DFT results

InLiS2 (Pna21, orthorhombic), temperature: 300
functional: HSE06
lattice thermal conductivity along c at 300 K by the Boltzmann equation in HSE06: 7.51 W/(m K)
expt.: thermal conductivity = 7.6 W/(m K) (along c, 300 K)

β-V2Zn2O7
functional: r2SCAN
volume: 12.1 Å³/atom
expt.: volume = 12.71 Å³/atom (diffraction)

Al2Ag2TeSe3 (C2, monoclinic)
functional: HSE06
volume: 26.2 Å³/atom

Cr3B4 (Immm, orthorhombic)
functional: r2SCAN
largest atomic moment: 1.48 μB
magnetisation: 0.00 T
size of the spin polarisation at Fermi level: 0.00 %
lead of parallel spins over the best other order: -28 meV per magnetic atom

Mg(N3)2 (Fddd)
functional: HSE06
formation energy: 0.18 eV/atom

Ba3Mo2O9 (R-3c)
functional: r2SCAN
bulk modulus: 77 GPa

Sc3SiS2 (Immm, orthorhombic)
functional: r²SCAN with the coupling to phonons
Sommerfeld coefficient γ in r2SCAN, with any correction for spin-orbit coupling: 4.98 mJ/(mol K²)

Ti2ZrCaO7 (P-1, triclinic)
functional: r2SCAN
highest vibration at Γ, without the longitudinal shift: 832 cm⁻¹
strongest Raman line between 120 and 400 cm⁻¹: 176 cm⁻¹
scattering efficiency of the strongest Raman line between 120 and 400 cm⁻¹: 164.6 10⁻⁹ per cm and steradian
share of the strongest Raman line between 120 and 400 cm⁻¹ in the spectrum's area: 7 %
scattering efficiency of all the Raman lines between 120 and 400 cm⁻¹, longitudinal ones aside: 1320.0 10⁻⁹ per cm and steradian

CsTiO(AsO4) (Pna21)
functional: HSE06
computed least direct gap: 4.96 eV
density: 4.48 g/cm³
energy above competing phases: -32 meV/atom
expt.: density = 4.511 g/cm³ (single crystal)

Cd6PbO8 (Fm-3m, cubic)
functional: HSE06
computed least direct gap: 1.28 eV
computed band gap with spin-orbit coupling: 1.27 eV

In3Se2 (R-3m, rhombohedral)
functional: PBEsol
resistivity at 300 K of a square wire 8 nm wide: 61.3 μΩ cm

SrCsP (P4/nmm, tetragonal)
functional: r2SCAN
density: 3.56 g/cm³
energy above competing phases: -63 meV/atom
cohesive energy: 2.87 eV/atom

Pd3Re (C2/m, monoclinic)
functional: r²SCAN+rVV10
shear modulus: 97 GPa
Young's modulus: 255 GPa

Pd3Rb2S4 (Fmmm, orthorhombic)
functional: r²SCAN+rVV10
volume: 24.1 Å³/atom

Hf5Al3N (P63/mcm), (11-21) surface
functional: r2SCAN
surface energy: 2.12 J/m2

GaZn3AgS5 (P1, triclinic)
functional: HSE06
computed least direct gap: 2.91 eV

AlInZnS4 (I-4, tetragonal), temperature: 300, mass of: Zn, mass: 107.9
functional: Boltzmann equation in r²SCAN+rVV10, with Zn's mass set to 107.9
share of the lattice thermal conductivity that is tunnelling between modes at 300 K by the Boltzmann equation in r2SCAN, with one element's mass changed: 0.66 %
share of the heat-carrying phonons' scattering that is by four-phonon collisions at 300 K by the Boltzmann equation in r2SCAN, with one element's mass changed: 9.4 %
free path beyond which half of the heat is carried at 300 K by the Boltzmann equation in r2SCAN, with one element's mass changed: 155.8 nm
lattice thermal conductivity along a at 300 K by the Boltzmann equation in r2SCAN, with one element's mass changed: 9.33 W/(m K)
lattice thermal conductivity along b at 300 K by the Boltzmann equation in r2SCAN, with one element's mass changed: 9.33 W/(m K)
lattice thermal conductivity along c at 300 K by the Boltzmann equation in r2SCAN, with one element's mass changed: 10.70 W/(m K)

Bi2In2Te5 (P-3m1)
functional: r²SCAN+rVV10
density: 7.25 g/cm³
energy above competing phases: 75 meV/atom
cohesive energy: 2.79 eV/atom
states at Fermi level: 0.46 per eV per atom

Bi4CaO9 (P2/c, monoclinic)
functional: r²SCAN+rVV10
frequency of ²⁰⁹Bi's highest NQR line: 53.6 MHz

InNb3O9 (P21/c)
functional: r²SCAN+rVV10
formation energy: -2.66 eV/atom

α-NaFeO2-type SrHfN2 (R-3m)
functional: HSE06
computed least direct gap: 1.86 eV

CdBe3S4 (R3m)
functional: r2SCAN
lattice thermal conductivity in its best direction at 300 K by the Boltzmann equation in r2SCAN: 20.37 W/(m K)

AlTi2Si3 (Amm2, orthorhombic)
functional: PBEsol
shear modulus: 108 GPa
Young's modulus: 255 GPa

Al3Ag5 (Amm2, orthorhombic)
functional: r²SCAN, for the best-conducting or the mean polarisation
energy of the lowest plasmon for the best-conducting or the mean polarisation: 11.57 eV